Calculated properties

| Crystal | Symmetry | Theory | Mean atomic volume [Å^3/atom] | lab value |
|---|---|---|---|---|
| Tm3Os | Pnma | r²SCAN | 25.0 | - |
| CoRuSi | Pnma, orthorhombic | r²SCAN | 12.0 | - |
| V₆NiIr₅ | P2/m, monoclinic | r²SCAN | 13.4 | - |
| LaMnGa4 | Pmma | r²SCAN | 19.1 | - |
| Rb₂PuHCl₆ | P-1, triclinic | r²SCAN+rVV10 | 29.1 | - |
| TlCdSnCl₅ | C2/c, monoclinic | r²SCAN+rVV10 | 30.8 | - |
| Sc4Ti2N3S3 | C2/c | r²SCAN | 13.5 | - |
| Mn₁₂Rh₄N | P2/m, monoclinic | r²SCAN | 13.6 | - |
| BaPtAl | Pnma | r²SCAN | 27.2 | - |
| LuCuW₂O₈ | P2/c, monoclinic | r²SCAN | 11.9 | volume 12.02 Å³/atom (diffraction) |
| La₅RuBi₂ | Pnma, orthorhombic | r²SCAN+rVV10 | 31.7 | - |
| TbNiAl₂ | Cmcm, orthorhombic | r²SCAN | 17.8 | - |
| KPuSnTe3 | P21/m | r²SCAN+rVV10 | 37.5 | - |
| AgCrIO₆ | P-31c, trigonal | r²SCAN | 12.3 | - |
| MgZr₂Ta | Cmmm, orthorhombic | r²SCAN | 21.6 | - |
| ScPd₅Al | P4/mmm, tetragonal | r²SCAN | 15.9 | - |
| Ca₃Co₂Ga₉ | Immm, orthorhombic | r²SCAN | 17.8 | - |
| MnNi₂PdN | P4/mmm, tetragonal | r²SCAN | 11.3 | - |
| LuAc₂SbO₇ | Imma, orthorhombic | r²SCAN | 15.2 | - |
| Sr3Al2SnGe | Imm2 | r²SCAN | 30.1 | - |
| KY(SO₄)₂ | P-3, trigonal | r²SCAN | 15.6 | - |
| Cs₂CrNp₂Se₆ | C2/m, monoclinic | r²SCAN+rVV10 | 32.8 | - |
| ThPtPb | F-43m, cubic | r²SCAN | 26.9 | - |
| Ca2PtGe2 | C2/m | r²SCAN | 21.7 | - |
| DyZnGa | P6₃/mmc, hexagonal | r²SCAN | 19.9 | - |
| Y₂SeBr₂ | R-3m, rhombohedral | r²SCAN+rVV10 | 27.5 | - |
| ScCo₄Ga₃ | P4/mmm, tetragonal | r²SCAN | 12.5 | - |
| BaSr₃Pt₈ | R3m, rhombohedral | r²SCAN | 20.3 | - |
| SnTa4Se8 | P63/mmc | r²SCAN | 24.4 | - |
| La₂Pt₄InGa₃ | P-4m2, tetragonal | r²SCAN | 20.3 | - |
| In₇Bi | I4/mmm, tetragonal | r²SCAN | 27.4 | - |
| Na₂MnTi₂Te₆ | C2/m, monoclinic | r²SCAN+rVV10 | 28.3 | - |